Calculated properties

When Ra2PbSn2S5 [Pc] is calculated with HSE06, the computed band gap is 2.03 eV.

When V2BeB2 [P4/mbm] is calculated with r2SCAN, the formation energy is -0.60 eV/atom.

When tetragonal BaFeSi2O6 [I4/m] is calculated with HSE06, the band gap by HSE06 is 4.27 eV.

We ran r2SCAN on trigonal BaIr2O6 [P-31m] and found that its volume is 15.1 Å³/atom.

We ran r2SCAN+U on hexagonal Na2MoO3(SeO3) [P63] and found that its density is 3.56 g/cm³.

When monoclinic La2NiScO6 [P21/c] is calculated with r2SCAN+U, the largest atomic moment is 0.98 μB, the magnetisation is 0.00 T and the lead of parallel spins over the best other order is -3 meV per magnetic atom.

We ran G0W0 from r2SCAN on tetragonal ordered LiIn0.5Ga0.5Te2 [I-4] (start: r²SCAN) and found that its least direct gap by G0W0 from r2SCAN is 2.84 eV and its excess of the least direct gap over the band gap by G0W0 from r2SCAN is 0.00 eV.

We ran r2SCAN+rVV10 on trigonal CrWBr6 [P-31m] and found that its volume is 28.1 Å³/atom.

When BiGaO3 [Pcca] is calculated with r2SCAN, the formation energy is -1.69 eV/atom.

We ran r2SCAN+rVV10 (on a learned potential's structures, which DFT didn't relax again where its forces were small, with any size correction from that potential's own relaxations) on tetragonal LiGaS2 [I-42d] (ion: Li, by: vacancy, directions: 1) and found that its migration barrier for Li by vacancies is 0.44 eV.

We ran r2SCAN on hexagonal Ca6CoP4 [P63mc] and found that its density is 2.76 g/cm³, its energy above competing phases is 122 meV/atom, its cohesive energy is 3.89 eV/atom and its states at Fermi level is 0.01 per eV per atom.

When tetragonal Pd2CuGa [I4/mmm] is calculated with r2SCAN, the density is 10.49 g/cm³, the energy above competing phases is 12 meV/atom, the cohesive energy is 4.22 eV/atom and the states at Fermi level is 0.30 per eV per atom.

When rhombohedral RbAuBr2 [R-3m] is calculated with r2SCAN+rVV10, the volume is 32.0 Å³/atom.

When tetragonal ordered Mg0.3Zn0.7Te [P-4m2] is calculated with PBEsol, the formation energy is -0.52 eV/atom.

We ran PBE on monoclinic ZrCl4 [P2/c] and found that its density is 2.16 g/cm³ and its cohesive energy is 4.25 eV/atom. In experiments on ZrCl4 (monoclinic, P2/c), the density is 2.8 g/cm³.

When trigonal LiVSe2 [P-3m1] is calculated with r2SCAN, the formation energy is -1.16 eV/atom.

We ran r2SCAN on ScBe4C2N [P-3m1] and found that its net magnetic moment is 0.00 μB/atom.

We ran r2SCAN on tetragonal LiAgO2 [P42/mmc] and found that its net magnetic moment is 0.00 μB/atom.

When monoclinic RhSi [P21/c] is calculated with r2SCAN, the volume is 13.2 Å³/atom. Experimentally, it has a volume of 13.04 Å³/atom (diffraction).

When orthorhombic UO3 [Cmcm] is calculated with r2SCAN+rVV10, the bulk modulus is 63 GPa.

We ran r2SCAN+rVV10 on tetragonal ZrGeTe [P4/nmm] and found that its volume is 22.8 Å³/atom. In experiments on it, the volume is 21.42 Å³/atom (diffraction).

When tetragonal CaCoAsH [P4/nmm] is calculated with r2SCAN, the net magnetic moment is 0.00 μB/atom.

When tetragonal KInI4 [I-42m] is calculated with r2SCAN, the density is 3.74 g/cm³, the energy above competing phases is 6 meV/atom and the cohesive energy is 2.40 eV/atom.

When rhombohedral PtBrCl [R-3m] is calculated with r2SCAN+rVV10, the volume is 25.1 Å³/atom.